| Crystal | Symmetry | Functional | Theoretical band gap [eV] | observed |
|---|---|---|---|---|
| H3 O1 Rb3 | #6 | r2SCAN+rVV10 | 3.63 | - |
| Bi1 Br4 Cs1 | #125 | r2SCAN+rVV10 | 1.80 | - |
| As4 Th3 | #220 | r2SCAN | 0.55 | band gap = 0.43 eV (experimental value quoted from the Gmelin handbook) |
| NbAuAl | P63/mmc | r2SCAN+rVV10 | 0.00 | - |
| F8 Hg3 O2 Ta2 | #14 | r2SCAN+rVV10 | 2.32 | - |
| Cl3 Y1 | #176 | DD-RSH-CAM with spin-orbit coupling | 6.67 | - |
| CsIn3GaAs2 | Imm2 | r2SCAN | 0.00 | - |
| Hf1 K2 Se3 | #12 | HSE06 | 2.83 | - |
| Ba2 Cl1 P1 | #166 | evGW0 | 2.34 | - |
| Ag1 Ba1 F5 | #119 | HSE06 | 1.88 | - |
| paraelectric hexagonal YGaO3 | - | HSE06 | 4.38 | - |
| Ag1 Cd1 O4 V1 | #43 | r2SCAN | 1.88 | - |
| Na1 O4 Sc1 Tl4 | #82 | HSE06 | 2.88 | - |
| β-CuAlCl4 | - | HSE06 | 4.61 | CuAlCl4 (P-42c): optical gap = 4.3 eV (powder, diffuse reflectance edge) |
| Cu1 I1 | #129 | DD-r2SCANH with spin-orbit coupling | 3.21 | Cu1 I1 (F-43m): band gap = 2.95 eV |
| O6 Se2 Ti1 | #205 | HSE06 | 4.28 | - |